Calculations on GaSiZr (Cmcm) with r²SCAN yield a formation energy of -0.61 eV per atom. Calculations on CdHf2O6Sr (P4_2/nmc) with r²SCAN yield a formation energy of -3.22 eV per atom. With HSEsol, we obtain for Al15As8BiSb8 (C2) a formation energy of -0.35 eV per atom. Calculations on indium(II) telluride (P-6m2) with r²SCAN+rVV10 yield a formation energy of -0.44 eV per atom. Experiment gives InTe (I4/mcm) a formation enthalpy of -71.2 kJ/mol (298.15 K, direct synthesis in a calorimetric bomb). With HSE06+D3, we obtain for Cd2OF2 (P-3m1) a formation energy of -1.75 eV per atom. With r²SCAN+rVV10, we obtain for As2GaRh3 (P2_1/m) a formation energy of -0.57 eV per atom. Calculations on Bi5N4O20Sb (P2) with optB86b-vdW yield a formation energy of -0.93 eV per atom. Calculations on As5STh3 (C2/m) with r²SCAN yield a formation energy of -1.43 eV per atom. Calculations on Be2N2Zn (R-3m) with r²SCAN yield a formation energy of -0.71 eV per atom. Calculations on HgMn6O13 (R-3) with r²SCAN+U yield a formation energy of -1.65 eV per atom. Calculations on NaTlF4 (P4/mmm) with r²SCAN+rVV10 yield a formation energy of -2.42 eV per atom. With r²SCAN+rVV10, we obtain for CF2O4S (P4_2cm) a formation energy of -1.55 eV per atom. With r²SCAN, we obtain for Cr3NPt (P-1) a formation energy of -0.30 eV per atom. Calculations on LiTi9Ta4NS25 (P3) with r²SCAN yield a formation energy of -1.42 eV per atom. Calculations on GaInNi2 (P6_3/mmc) with r²SCAN yield a formation energy of -0.29 eV per atom. With HSE06, we obtain for Pd4Se (P-42_1c) a formation energy of -0.29 eV per atom. Calculations on Mg2ScTaO6 (R3) with HSE06 yield a formation energy of -3.12 eV per atom. With r²SCAN+rVV10, we obtain for Bi3InO6 (R-3) a formation energy of -1.42 eV per atom. With r²SCAN, we obtain for Be12Cu8Sc4Zn3Zr2 (C2/m) a formation energy of -0.25 eV per atom. Calculations on Co16F16O24SbTe7 (Pm) with r²SCAN+U yield a formation energy of -1.68 eV per atom. Calculations on alpha-silver vanadium trioxide with r²SCAN+rVV10 yield a formation energy of -1.86 eV per atom. Calculations on B2O6SrTi (R-3) with r²SCAN+rVV10 yield a formation energy of -3.09 eV per atom. Calculations on RuIr2Zn9 (R-3m) with r²SCAN yield a formation energy of -0.21 eV per atom. With r²SCANh, we obtain for AsGe16MoSi31Sn15 (P1) a formation energy of 0.13 eV per atom.